Simulation summary

tetragonal B2PN in I-42d was studied in r2SCAN, where its ΔEf equals -0.46 eV/atom. Within r2SCAN+rVV10, monoclinic ThGe2O6 in C2/m is found to have a ΔEf of -2.62 eV/atom. BaZrSiO5 in C2/c was studied in r2SCAN, where its ΔEf equals -3.38 eV/atom. Within PBEsol, monoclinic Pd2NaO4 in Pm is found to have a ΔEf of -0.76 eV/atom. monoclinic MnCuLiS2 in P2_1/m was studied in r2SCAN, where its ΔEf equals -0.95 eV/atom. Within r2SCAN, monoclinic Rh5K3Te10 in C2/m is found to have a ΔEf of -0.64 eV/atom. Within r2SCAN+U, monoclinic Cs2FeO5P in Cc is found to have a ΔEf of -2.27 eV/atom. Within r2SCAN, tetragonal Ga2CdLa2 in P4/mbm is found to have a ΔEf of -0.59 eV/atom. Within r2SCAN+rVV10, spinel Sc2ZnS4 is found to have a ΔEf of -1.86 eV/atom. tetragonal NiCuNaF6 in P4_2/m was studied in r2SCAN+U, where its ΔEf equals -2.19 eV/atom. When SiC (3C, F-43m) is measured, the formation enthalpy is -62.7 kJ/mol (298 K). SiC in Imm2 was studied in PBE, where its ΔEf equals -0.12 eV/atom. trigonal Cd2MgLi3P3 in P3m1 was studied in r2SCAN, where its ΔEf equals -0.68 eV/atom. rhombohedral MoMnCl6 in R-3 was studied in r2SCAN+rVV10, where its ΔEf equals -1.33 eV/atom. monoclinic PbGeF8 in C2/m was studied in r2SCANh, where its ΔEf equals -2.31 eV/atom. Within r2SCAN+U, triclinic FeZnO3 in P-1 is found to have a ΔEf of -1.43 eV/atom. As measured, AlNaSi3O8 (phase not stated) has a formation enthalpy of -3935.1 kJ/mol (298 K). triclinic AlNaSi3O8 in P1 was studied in r2SCAN, where its ΔEf equals -2.98 eV/atom. rhombohedral FeNaF3 in R-3 was studied in PBE, where its ΔEf equals -2.23 eV/atom. Within r2SCAN, BaAlSnBi in I4/mmm is found to have a ΔEf of -0.53 eV/atom. Within HSEsol, cubic Cs3SbO3 in P2_13 is found to have a ΔEf of -1.53 eV/atom. rhombohedral SnBaF6 in R-3 was studied in r2SCAN+rVV10, where its ΔEf equals -3.42 eV/atom. Within r2SCAN+U, tetragonal GaMnSr2O5 in P4/mmm is found to have a ΔEf of -2.56 eV/atom. monoclinic FeMnTl3Se4 in C2 was studied in r2SCAN, where its ΔEf equals -0.58 eV/atom. monoclinic Au2LuLaO4 in C2/m was studied in HSE06, where its ΔEf equals -2.25 eV/atom. tetragonal AlBaNaF6 in P4_2/mmc was studied in r2SCAN, where its ΔEf equals -3.80 eV/atom. rhombohedral TmNaS2 in R-3m was studied in r2SCAN, where its ΔEf equals -2.16 eV/atom. Within r2SCAN, Na2HgSnS4 in P-1 is found to have a ΔEf of -0.77 eV/atom. As measured, CuZr2 (I4/mmm) has a formation enthalpy of -33 kJ/mol (by calorimetry). Within r2SCAN, tetragonal CuZr2 in I4/mcm (treated as non-magnetic) is found to have a ΔEf of -0.11 eV/atom. Within r2SCAN+rVV10, orthorhombic ThSeS in Pnma is found to have a ΔEf of -2.25 eV/atom. trigonal CrNaRbO4 in P-3 was studied in r2SCAN, where its ΔEf equals -2.08 eV/atom. Experimentally, InI3 (P21/c) has a formation enthalpy of -238 kJ/mol (298 K). Within r2SCAN+rVV10, yellow InI3 is found to have a ΔEf of -0.58 eV/atom. Within HSE06, Cu2HfN2 in P-3m1 is found to have a ΔEf of -0.48 eV/atom. cubic YLuF6 in Fm-3m was studied in r2SCAN, where its ΔEf equals -4.34 eV/atom.